{"formula": "zirconium titanate", "sg": "P2/c", "xc": "r2SCAN meta-GGA", "high-frequency dielectric constant": 5.66, "minimum optical phonon frequency at q = 0 [cm^-1]": 140, "highest Γ-point phonon frequency including LO–TO splitting [cm^-1]": 830, "average polar-mode frequency ⟨ω⟩ [cm^-1]": 230}
{"formula": "indium monosulfide", "sg": "C2/m", "xc": "optB86b-vdW", "atomic volume [Å³/atom]": 23.4, "measured": "InS (Pnnm): volume 23.29 Å³/atom (diffraction)"}